First-principles data

When KAlTe2 (C2/c, monoclinic) is calculated with LC-ωPBE, the calculated energy gap is 7.42 eV.

We ran LDA on zinc-blende cadmium telluride (external pressure of 3 GPa) and found that its calculated energy gap is 0.82 eV. When CdTe (zinc blende, F-43m) at ambient pressure is measured, the band gap is 1.5 eV.

When Ga4SbAs3 (Cm, monoclinic) is calculated with r²SCAN+D3(BJ)-ATM, the calculated energy gap is 0.24 eV. Measurements on GaAs0.75Sb0.25 (alloy, F-43m) find a band gap of 1.08 eV (film, 300 K, photoemission).

We ran HSE06 on K4SSe (P4/mmm, tetragonal) and found that its calculated energy gap is 3.12 eV.

When GaAl2P2Sb (Imm2, orthorhombic) (same cell size and shape as GaAl2P2As) is calculated with LDA, the calculated energy gap is 0.68 eV.

We ran r2SCAN on AlN (Fm-3m) (+1% biaxial strain in the (001) plane, other dimensions held) and found that its calculated energy gap is 5.27 eV. Measurements on unstrained AlN (hexagonal) find a band gap of 6.2 eV (300 K, direct).

We ran HSE06 on SrP (Immm) and found that its calculated energy gap is 0.82 eV.

When cadmium cyanamide (I-42d, tetragonal) is calculated with HSE06, the calculated energy gap is 3.83 eV.

When WC-type zirconium monotelluride is calculated with LAK, the calculated energy gap is 0.00 eV.

We ran r2SCAN on Zr2GeN (P6_3/mmc, hexagonal) and found that its calculated energy gap is 0.00 eV.

We ran evGW0@r²SCAN on chalcopyrite silver gallium selenide (I-42d, tetragonal) (+1.6% [110] uniaxial strain) and found that its calculated energy gap is 1.38 eV. Experimentally, unstrained AgGaSe2 (I-42d) has a band gap of 1.8 eV (powder, optical band gap).

When BaPbW2O6 (Fm-3m, cubic) is calculated with r2SCAN, the calculated energy gap is 0.00 eV.

When SnSTe (C2/m, monoclinic) (ε_biax = +1.6% in the (100) plane, all other strains zero) is calculated with r2SCAN, the calculated energy gap is 0.00 eV.

We ran r²SCAN+D3(BJ) on GeSnS3Se (Pm, monoclinic) and found that its calculated energy gap is 0.68 eV.

When LuBiO3 (R3c, rhombohedral) is calculated with HSE06, the calculated energy gap is 4.25 eV.

When CaRu2GeAs (I4mm, tetragonal) (biaxially strained by +1% in the (100) plane) is calculated with rVV10, the calculated energy gap is 0.00 eV.